DFT results

[DFT (PBEsol)] trigonal Ga4Al2P3As3 [P3m1], -0.5% axial strain in the [11-20] direction: cell volume per atom = 21.4 A^3/atom
[r2SCAN meta-GGA] rock-salt gallium mononitride: average ε∞ = 7.306 [experimental value: GaN (hexagonal, P63mc): electronic permittivity 5.35 (298 K)]
[DFT (PBEsol)] zirconium tin selenide (ZrSnSe4), isolated sheet, +6% in-plane biaxial strain: calculated band gap Eg = 0.00 eV
[DFT (PBE)] Ta3NbWMo3 [Cmm2], -0.5% biaxial strain in the (001) plane: density of states N(E) averaged over approximately EF ± 0.2 eV = 0.700 states/eV per atom, strain-induced change in total energy = 1.045 meV atom⁻¹, average in-plane stress (tensile positive) = -1.595 GPa
[DFT (PBEsol)] orthorhombic indium gallium aluminum nitride (In2GaAlN4) [Fmm2] (remark: doubtful: it relaxed to a cell whose proportions differ from the given one's by over 8%): energy difference ΔE with respect to the I-4 ordered configuration = 32.38 meV atom⁻¹
[DFT (PBE)] TaRu [P4/mmm]: a-axis lattice constant = 3.056 Å, unit-cell parameter c = 3.425 Å, volumetric mass density = 14.64 g cm⁻³, average distance from each atom to its closest neighbor = 2.757 Å [experimental value: a = 3.02, c = 3.37 Å (diffraction), density 14.83 g/cm³ (L1_0)]
[DFT (PBEsol)] rhombohedral mercury gallium aluminum oxide (HgGaAlO4) [R3m], +3% shear, axes [11-20] and [0001] (remark: doubtful: the cells may differ in a second way, such as a distortion that only some of them made, so their differences needn't come from the stated change): hole effective mass (harmonic mean over directions) = 8.486 m0, strain-induced change in total energy = 0.116 meV atom⁻¹, shear stress τ = 0.762 GPa
[DFT (PBEsol)] trigonal ordered W0.5Mo0.5N [P-3m1], +2% isotropic strain within the (10-10) plane: unit-cell parameter c = 5.810 Å, volumetric mass density = 12.60 g cm⁻³, average distance from each atom to its closest neighbor = 2.183 Å, smallest first-neighbour distance of molybdenum = 2.189 Å, longest Mo–X distance (X = first-shell neighbor) = 2.200 Å, strain perpendicular to the (10-10) plane = -1.442 %
[GFN1-xTB (tight binding)] rhombohedral ordered Si0.5Ge0.5 [R-3m]: cell volume per atom = 23.2 A^3/atom
[EAM (force field)] Cu3Au-type TiPt3: cell volume per atom = 15.5 A^3/atom [experimental value: volume 14.80 Å³/atom (diffraction)]
[DFT-LDA] tetragonal NaTaSO2 [P4/mmm] (remark: without LO-TO splitting): maximum zone-center phonon frequency (no LO-TO splitting) = 535 cm-1
[DFT-LDA] Pb5Zr3Ti2O15 [R3m], +2.4% biaxial strain in the (0001) plane: average electron effective mass = 0.71 m0
[r2SCAN meta-GGA] berthierite (FeSb2S4), -2.4% isotropic strain within the (001) plane: cell volume per atom = 19.8 A^3/atom [experimental value: unstrained FeSb2S4 (Pnma): volume 21.65 Å³/atom (diffraction)]
[SCAN] hexagonal Laves phase HfAl2, +2% isotropic strain within the (0001) plane (remark: doubtful: the average over energy may be far from the value at the Fermi level itself, and can even change the other way): density of states N(E) averaged over approximately EF ± 0.4 eV = 0.358 states/eV per atom
[DFT (PBEsol)] pyrophanite (manganese metatitanate), lattice fixed to that of ZnTiO3: calculated band gap Eg = 0.60 eV
[DFT (PBE)] orthorhombic MnFePtNi intermetallic [Pmmm], +4.5% shear, axes [100] and [010]: magnetization M = 0.00 μB per atom
[r2SCAN meta-GGA] Sc2InGaSe6 [P-3m1]: cell volume per atom = 26.1 A^3/atom
[rSCAN] cubic sodium platinum iodide (Na2PtI6) [Fm-3m]: average electron effective mass = 0.32 m0
[PET-OMat-S (machine-learned potential)] tetragonal cobaltous fluoride (CoF2) [P4_2/mnm]: K0 = 97 GPa [experimental value: bulk modulus 102 GPa]
[MACE-MPA-0 (machine-learned potential)] FeSO4 [Pnma], +1% uniaxial strain along [001]: strain-induced change in total energy = 0.227 meV atom⁻¹, uniaxial stress (tension positive) = 0.581 GPa
[mBJ] trigonal HfSi3C4 [P3m1], pressure: 1.5 GPa: average electron effective mass = 0.54 m0
[PBE+D3(BJ)] 1T-hafnium(IV) sulfide, +1.5% shear, axes [1-100] and [0001]: average distance from each atom to its closest neighbor = 2.535 Å, smallest first-neighbour distance of sulfur = 2.535 Å, longest S–X distance (X = first-shell neighbor) = 2.537 Å
[DFT (PBEsol)] cubic zirconium vanadium nitride (Zr3VN4) [Pm-3m], +0.5% isotropic strain within the (001) plane: density of states N(E) averaged over approximately EF ± 0.4 eV = 0.304 states/eV per atom, maximum local spin moment = 1.842 Bohr magnetons
[PBE+D3(BJ)] monoclinic titanium tin selenide (TiSnSe4) [P2/m], -3% isotropic strain within the (100) plane: cell volume per atom = 22.8 A^3/atom
[MACE-MPA-0 (machine-learned potential)] tetragonal FePdNiPt intermetallic [P4/mmm], -1.2% isotropic strain within the (001) plane: cell volume per atom = 13.7 A^3/atom
[DFT (PBEsol)] moly disulfide (MoS2), isolated sheet: mean 2D Young's modulus = 132.9 N/m
[DFT (PBEsol)] orthorhombic VPtNi intermetallic [Imm2], -3.6% isotropic strain within the (010) plane: density of states N(E) averaged over approximately EF ± 0.2 eV = 0.766 states/eV per atom, average vF = 3.964 10⁵ m/s
[DFT (PBEsol)] orthorhombic zirconium molybdenum nitride (ZrMoN2) [Pnnm]: cell volume per atom = 10.9 A^3/atom
[DFT (PBEsol)] rhombohedral Pb2SiC2 [R3m]: volumetric mass density = 8.319 g cm⁻³, average distance from each atom to its closest neighbor = 2.211 Å, a-axis lattice constant = 3.339 Å, unit-cell parameter c = 57.87 Å, first-shell ⟨d⟩ at the Pb site = 2.997 Å
[r2SCAN meta-GGA] rhombohedral HfCo3 intermetallic [R-3m]: E_f = -0.12 eV/atom
[DFT-LDA] trigonal lanthanum yttriate (LaYO3) [P-3m1], +2.4% isotropic strain within the (0001) plane: lowest optical phonon frequency at Γ (imaginary shown as negative) = 79.00 cm-1, average ε∞ = 4.800, n∞ (orientational average) = 2.191, signed birefringence (nε − nω) = 0.003
[DFT (PBE)] Cu3Se2Te [P3m1], +3% biaxial strain in the (0001) plane: density of states N(E) averaged over approximately EF ± 0.4 eV = 0.375 states/eV per atom